Calculated properties

Formula  Symmetry  System  Functional  Remark  Result  measured
Ti2SnSr3O9  P-3m1  -  rigid-ion Morse (force field)  -  volume 12.5 Å³ per atom  -
ZrHfGe2O8  I-4  -2.25% biaxial strain in the (001) plane  DFT (PBE)  -  energy relative to the unstrained cell 16.21 meV/atom; mean in-plane stress, positive in tension -10.82 GPa  -
bcc Fe  Im-3m  -  DFT (PBE)  -  bulk modulus 193 GPa  bulk modulus = 169.8 GPa (bcc)
breithauptite (NiSb)  P6_3/mmc  -  DFT (PBEsol)  -  formation energy -0.32 eV per atom  formation enthalpy = -66.2 kJ/mol (γ)
GaIn2AlO6  R3  -  DFT (r2SCAN)  -  theoretical smallest direct gap 3.029 eV  -
TaBiC2  P3m1  -  PBE+D3(BJ)  -  formation energy 0.76 eV per atom  -
MoNb7N8  Pmm2  +2.4% biaxial strain in the (010) plane  DFT (PBEsol)  -  density of states within about 0.4 eV of the Fermi level 0.271 states/eV per atom; energy relative to the unstrained cell 25.46 meV/atom; mean in-plane stress, positive in tension 15.91 GPa  -
Ti2YCsO6  P4/mmm  at 10 GPa  DFT (PBE)  -  theoretical band gap 1.55 eV  -
In2Sc5YN8  R3m  -  DFT (PBE)  -  mean electron effective mass 0.46 electron masses  -
Rb3Ge3Br2ClI6  Cm  -0.75% biaxial strain in the (001) plane  DFT (PBEsol)  -  longest distance from Br to its first shell of neighbours 2.554 Å; strain normal to the (001) plane 0.888 %  -
rutile VO2  -  +2.4% uniaxial strain along [001]  DFT (PBE)  -  density of states within about 0.2 eV of the Fermi level 0.515 states/eV per atom; spin polarisation near the Fermi level 99.83 %; largest spin moment on one atom 1.190 μB  -
WTaSe4  P-6m2  +1% uniaxial strain along [11-20]  PBE+D3(BJ)  -  density of states within about 0.2 eV of the Fermi level 0.435 states/eV per atom; energy relative to the unstrained cell 0.958 meV/atom; uniaxial stress, positive in tension 1.564 GPa  -
SnGeSi2O8  P3m1  -  revTPSS  -  hole mass (harmonic mean over directions) 2.175 m_e  -
ordered Si0.5Ge0.5  P3m1  +0.75% biaxial strain in the (0001) plane  GFN1-xTB (tight binding)  without LO-TO splitting  highest zone-center phonon frequency 384 cm⁻¹  Si0.5Ge0.5 (diamond-type random alloy, Fd-3m): highest zone-centre phonon = 490 cm⁻¹ (film, 300 K, Raman scattering)
Bi2S3  -  sheet, +2.4% biaxial strain in its plane  rSCAN  -  electron affinity 5.63 eV  -
Ti2ZrPb3O9  P4/mmm  -  DFT (PBEsol)  -  hole mass (harmonic mean over directions) 0.419 m_e  -
AlAgPtNi  P4mm  -  DFT (PBE)  -  theoretical band gap 0.00 eV  -
Al6PAs5  P3m1  -  MACE-MPA-0 (machine-learned potential)  -  lowest optical phonon at the zone centre (negative if imaginary) 45.52 cm⁻¹  -
C  -  sheet, +2.4% biaxial strain in its plane  SCC-DFTB+LJ (tight binding)  -  energy relative to the unstrained cell 49.12 meV/atom; mean in-plane stress, positive in tension 11.63 N/m  -
TiSTe  -  sheet, +0.75% uniaxial strain in its plane, at right angles to a shortest lattice vector  DFT (PBEsol)  -  transverse strain in the plane -0.132 %  -
Hf2ScKO6  Pmm2  -  hybrid DFT (HSE06)  -  theoretical band gap 5.26 eV  -
ordered Mg0.75Zn0.25O  P3m1  -  PBE+D3  -  theoretical smallest direct gap 2.150 eV  -
AlGa3P2Sb2  Amm2  -  MACE-MPA-0 (machine-learned potential)  -  lowest optical phonon at the zone centre (negative if imaginary) 52.44 cm⁻¹  -
delta-VN  -  -  DFT (PBE)  -  density of states within about 0.2 eV of the Fermi level 0.830 states/eV per atom; mean Fermi velocity 4.449 10⁵ m/s  -
Pd3Cu  Cmmm  +1.6% biaxial strain in the (001) plane, other dimensions held  MEAM (force field)  -  energy relative to the unstrained cell 8.424 meV/atom; mean in-plane stress, positive in tension 5.816 GPa  -
TiSi  Cmmm  -  DFT (PBE)  -  longest distance from Ti to its first shell of neighbours 2.829 Å  -
Ag  Fm-3m  -  revPBE  doubtful  density of states within about 0.2 eV of the Fermi level 0.259 states/eV per atom; mean Fermi velocity 14.41 10⁵ m/s  -
LiIO3  P6_3  +1% uniaxial strain along [0001]  DFT-LDA  -  volume 12.2 Å³ per atom  unstrained LiIO3 (P63): volume = 13.44 Å³/atom (diffraction)
Rh5Sc  P6/mmm  -  DFT (PBE)  -  volume 16.4 Å³ per atom  -
rutile SnO2  -  -3% uniaxial strain along [001]  DFT (PBEsol)  doubtful  energy relative to the unstrained cell 11.13 meV/atom  -
simple cubic Sn  -  -  r2SCAN+D3(BJ)  -  volume 28.0 Å³ per atom  Sn (I41/amd): volume = 27.05 Å³/atom (diffraction)
wurtzite BP  -  -  HSE06@PBE  -  theoretical smallest direct gap 3.601 eV  BP (F-43m): smallest direct gap = 4.25 eV (film, photo- and electroreflectance)